Simulation summary

Q: What does HSE06 give for 2H-AlN?
A: The average volume per atom is 10.4 Å3/atom.
Experimentally, it has a volume of 10.43 Å³/atom (diffraction).

Q: What does revTPSS give for BiTeCl (P63mc, no. 186)?
A: The average volume per atom is 37.2 Å3/atom.

Task: estimate the vdW-DF2 result for monoclinic NiNaO2.
Answer: average volume per atom 10.7 Å3/atom
Experimentally, it has a volume of 9.98 Å³/atom (diffraction).

Task: estimate the BLYP result for ZnEu2Ge2OS6 (P-421m, no. 113).
Answer: average volume per atom 24.4 Å3/atom

Q: What does optB88-vdW give for CdDyCsSe3 (Cmcm, no. 63)?
A: The average volume per atom is 31.4 Å3/atom.
When it is measured, the volume is 31.00 Å³/atom (153 K, diffraction).

Task: estimate the B3LYP result for cadmoselite (CdSe).
Answer: average volume per atom 30.4 Å3/atom
Measurements on CdSe (P63mc) find a volume of 28.05 Å³/atom (diffraction).

Q: What does vdW-DF3-opt2 give for Ta2Mn3O8 (I41/a, no. 88)?
A: The average volume per atom is 11.9 Å3/atom.
Experiment gives it a volume of 11.81 Å³/atom (100 K, diffraction).

Task: estimate the r²SCAN+rVV10 result for hexagonal NbSi2.
Answer: average volume per atom 14.5 Å3/atom
As measured, NbSi2 (P6222) has a volume of 14.60 Å³/atom (diffraction).

Q: What does B3LYP give for CeB4 (P4/mbm, no. 127)?
A: The average volume per atom is 11.0 Å3/atom.
As measured, it has a volume of 10.62 Å³/atom (diffraction).

Q: What does PBE+U give for Ni3TeO6 (R3, no. 146)?
A: The average volume per atom is 10.9 Å3/atom.
As measured, Ni3TeO6 (R3) has a volume of 10.34 Å³/atom (diffraction).

Task: estimate the PBEsol result for VAu2 (Cmcm).
Answer: average volume per atom 15.8 Å3/atom
When it is measured, the volume is 15.93 Å³/atom (diffraction).

Task: estimate the LAK result for orthorhombic KCN (Pmmn, no. 59).
Answer: average volume per atom 21.7 Å3/atom

Task: estimate the LDA result for B1 CrN.
Answer: average volume per atom 8.1 Å3/atom
In experiments on CrN (Fm-3m), the volume is 8.92 Å³/atom (diffraction).

Task: estimate the PBEsol result for Ta3Ba4LiO12 (P63mc, no. 186).
Answer: average volume per atom 13.7 Å3/atom
When it is measured, the volume is 13.91 Å³/atom (diffraction).

Task: estimate the PBEsol result for In2Li2GeS6 (Cc, no. 9).
Answer: average volume per atom 22.2 Å3/atom
In the lab, it shows a volume of 22.29 Å³/atom (296 K, diffraction).

Task: estimate the r²SCAN+D3 result for VInO4-III.
Answer: average volume per atom 13.4 Å3/atom
When it is measured, the volume is 13.53 Å³/atom (diffraction).